formula	symmetry	system	theory	remark	result	observed
SmBiW$_{2}$O$_{9}$	Pnma, orthorhombic	-	DFT-r2SCAN	-	lattice constant a 32.444 Å; lattice constant b 5.670 Å; lattice constant c 4.005 Å	a = 32.38, b = 5.664, c = 3.996 Å (293 K, diffraction, on the paper's own axes)
mullite-type BiMn$_{2}$O$_{5}$	-	-	DFT (LDA)	-	lattice constant a 7.313 Å; lattice constant b 8.456 Å; lattice constant c 5.621 Å	a = 7.53, b = 8.528, c = 5.754 Å (orthorhombic Pbam, phase P1 (magnetic ground state), 10 K, synchrotron powder XRD, on the paper's own axes)
OsTe$_{2}$	Pa$\bar{3}$, cubic	-	DFT (LDA)	-	lattice constant a 6.359 Å	a = 6.38 Å (C2 (pyrite type), diffraction)
cubic SiB$_{6}$	-	-	SCAN	from a calculation that gave no moduli	elastic constant C11 429 GPa; elastic constant C12 19.5 GPa; elastic constant C13 19.5 GPa; elastic constant C33 429 GPa; elastic constant C44 -14.4 GPa; elastic constant C66 -14.4 GPa	-
KAsSe2	Cc	on the r2SCAN+rVV10 structure	r²SCAN0	-	calculated least direct gap 3.22 eV	-
Fe7C3	Pnma	-	DFT (LDA)	-	volume 8 Å³ per atom	volume = 9.31 Å³/atom (diffraction)
double perovskite Cs$_{2}$NaFeCl$_{6}$	-	-	DFT-r2SCAN	-	cohesive energy 3.32 eV per atom	-
tetragonal scheelite BiVO$_{4}$	I4$_{1}$/a, tetragonal	-	DFT-PBEsol	-	formation energy -2.0 eV per atom	-
HgF	I4/mmm	-	vdW-DF-cx	-	calculated band gap 1.7 eV	-
Li$_{2}$SiO$_{3}$	Cmc2$_{1}$, orthorhombic	-	PBE0	-	calculated least direct gap 8.24 eV	-
cubic SrF$_{2}$	-	-	BLYP	-	isotropic shear modulus 30.9 GPa; isotropic Young's modulus 79.6 GPa; isotropic Poisson's ratio 0.287; elastic constant C11 113 GPa; elastic constant C12 37.2 GPa; elastic constant C13 37.2 GPa	shear modulus = 35 GPa (298 K, ultrasonic pulse superposition), Young's modulus = 88 GPa (298 K), Poisson's ratio = 0.287 (300 K, Hill average of single-crystal elastic constants), C11 = 123.5 GPa (fluorite, single crystal, 300 K, ultrasonic), C12 = 43.05 GPa (fluorite, single crystal, 300 K, ultrasonic)
L12 Fe$_{3}$Pt	-	-	DFT-HSE06	-	formation energy -0.3 eV per atom	-
C54 TiSi$_{2}$	-	-	r²SCAN+D4	-	lattice constant a 4.760 Å; lattice constant b 8.195 Å; lattice constant c 8.501 Å	a = 4.8, b = 8.27, c = 8.55 Å (quoted from Rosenkranz and Frommeyer, on the paper's own axes)
B2 TiOs	Pm$\bar{3}$m, cubic	-	SCAN	-	lattice constant a 3.066 Å	a = 3.07 Å (CsCl type)
Tl$_{2}$Te$_{3}$	Cc, monoclinic	-	revPBE+D3	D3 may have made this false	volume 36 Å³ per atom	volume = 32.91 Å³/atom (diffraction)
rock-salt AgF	Fm-3m	-	r²SCANh	-	TO phonon at Γ 190 cm⁻¹	zone-centre TO phonon = 5.1 THz, or 170 cm⁻¹ (NaCl structure)
spinel HgCr$_{2}$S$_{4}$	-	-	BEEF-vdW	-	spin moment of Cr 2.80 μB	ordered moment = 2.71 μB (for Cr, 4.2 K)
TaPt$_{3}$	P2$_{1}$/m, monoclinic	-	PET-MAD (a learned potential that was trained on r²SCAN), at its own relaxed structure and not DFT's	-	volume 16 Å³ per atom	volume = 15.35 Å³/atom (diffraction)
CrVO4-type InVO$_{4}$	-	-	DFT-PBEsol	-	isotropic shear modulus 42.0 GPa; isotropic Young's modulus 108 GPa; isotropic Poisson's ratio 0.281; elastic constant C11 201 GPa; elastic constant C12 64.5 GPa; elastic constant C13 73.2 GPa	-
tetragonal CsPb$_{2}$Br$_{5}$	I4/mcm, tetragonal	on the r2SCAN+rVV10 structure	DFT-HSE06	-	calculated band gap 3.9 eV	optical gap = 3.8 eV (powder, diffuse reflectance onset)
Ag$_{7}$PbP$_{3}$S$_{12}$	P2$_{1}$/c, monoclinic	-	r²SCAN-L	-	lattice constant a 10.909 Å; lattice constant b 9.933 Å; lattice constant c 21.424 Å; cell angle β 118.99 degrees	-
AlB2-type ScB$_{2}$	-	-	PBE+D3	-	isotropic shear modulus 209 GPa; isotropic Young's modulus 466 GPa; isotropic Poisson's ratio 0.115; elastic constant C11 523 GPa; elastic constant C12 48.2 GPa; elastic constant C13 72.7 GPa	Young's modulus = 480 GPa (experiment quoted from Levchenko et al.)
K$_{2}$AgVS$_{4}$	Fddd, orthorhombic	-	B3LYP	-	lattice constant a 5.977 Å; lattice constant b 13.457 Å; lattice constant c 22.835 Å	a = 5.807, b = 12.939, c = 22.296 Å (diffraction, on the paper's own axes)
LaNi	Cmcm, orthorhombic	-	B3LYP	-	formation energy -0.5 eV per atom	formation enthalpy = -49.6 kJ/mol (298 K, high temperature calorimetry)
chalcopyrite CuGaSe$_{2}$	-	-	DFT-HSE06	-	lattice constant a 5.648 Å; lattice constant c 11.113 Å	a = 5.614, c = 11.03 Å (chalcopyrite, 298 K)
BaGa$_{4}$Se$_{7}$	Pc, monoclinic	-	LAK	-	lattice constant a 7.803 Å; lattice constant b 6.684 Å; lattice constant c 15.109 Å; cell angle β 120.96 degrees	a = 7.625, b = 6.511, c = 14.702 Å (X-ray diffraction, on the paper's own axes)
cubic BAs	F-43m	on the r2SCAN structure	PBEsol-1/2	-	calculated band gap 1.9 eV	band gap = 1.82 eV (zincblende)
eitelite Na$_{2}$Mg(CO$_{3}$)$_{2}$	-	-	B3LYP	-	formation energy -2.0 eV per atom	-
GaV$_{4}$S$_{8}$	F$\bar{4}$3m, cubic	-	optB86b-vdW	-	calculated band gap 0.0 eV	band gap = 0.2 eV (single crystal, 300 K, extrapolation of the optical conductivity edge)
CsSbS2	P21/c	-	HSE06, corrected for spin-orbit coupling	-	calculated band gap 2.6 eV	-
LaIn3	Pm-3m	-	revTPSS	-	longitudinal speed of sound 3.68 km/s; transverse speed of sound 2.09 km/s; Debye temperature 233 K	Debye temperature = 168.5 K (calorimetric, from lattice specific heat above 20 K)
α-As$_{2}$Te$_{3}$	-	-	HSE06+D3	-	isotropic shear modulus 30.3 GPa; isotropic Young's modulus 72.4 GPa; isotropic Poisson's ratio 0.194; elastic constant C11 72.3 GPa; elastic constant C12 9.9 GPa; elastic constant C13 15.0 GPa	-